First-principles data

Task: estimate the DFT-LDA result for ZnSnO2 in Cmc2_1.
Answer: harmonic average of the effective mass of holes over crystal directions 0.560 m0

Q: What does GGA-PBEsol give for ordered PdGe0.5Si0.5 in C222?
A: The lattice constant a is 3.065 Å, the b-axis lattice constant is 8.223 Å, the lattice parameter c is 4.798 Å, the D_calc is 8.611 g/cm^3 and the average nearest-neighbor distance ⟨dNN⟩ is 2.493 Å.

Q: What does PBE0@PBE give for NaBiHf2O6 in P4/mmm (at 5 GPa)?
A: The calculated electronic band gap is 4.29 eV.

In the lab, PtSb (P63/mmc) shows a formation enthalpy of -105 kJ/mol (298.15 K, direct synthesis calorimetry).
Q: What does LAK give for PtSb in Fm-3m?
A: The heat of formation is -0.30 eV/atom.